According to PET-OMat-S (machine-learned potential), Ti4CN3 [No. 139] (remark: without LO-TO splitting) has a maximum zone-center phonon frequency (no LO-TO splitting) of 649 cm⁻¹.
According to PBEsol, Zn7Sn3 [No. 12] (remark: without LO-TO splitting) has a maximum zone-center phonon frequency (no LO-TO splitting) of 211 cm⁻¹.
At the HSE06+D3(BJ) level, cinnabar (mercury sulfide) (remark: without LO-TO splitting) shows a maximum zone-center phonon frequency (no LO-TO splitting) of 350 cm⁻¹. In the lab, it shows a highest zone-centre phonon of 342 cm⁻¹ (Raman and infrared spectroscopy).
According to MACE-MPA-0+D3(BJ) (machine-learned potential), KLiMgS2 [No. 119] (remark: without LO-TO splitting) has a maximum zone-center phonon frequency (no LO-TO splitting) of 406 cm⁻¹.
At the PET-OMat-S (machine-learned potential) level, V3Mo5 [No. 123] (remark: without LO-TO splitting) shows a maximum zone-center phonon frequency (no LO-TO splitting) of 294 cm⁻¹.
At the r2SCAN level, Pd5Ag3 [No. 65] (-0.8% [010] uniaxial strain) (remark: without LO-TO splitting) shows a maximum zone-center phonon frequency (no LO-TO splitting) of 201 cm⁻¹.
At the MACE-MPA-0 (machine-learned potential) level, dinickel boride [No. 189] (remark: without LO-TO splitting) shows a maximum zone-center phonon frequency (no LO-TO splitting) of 518 cm⁻¹.
At the r2SCAN level, Ga2AlPAs2 [No. 119] (at 1 gigapascals) (remark: without LO-TO splitting) shows a maximum zone-center phonon frequency (no LO-TO splitting) of 401 cm⁻¹.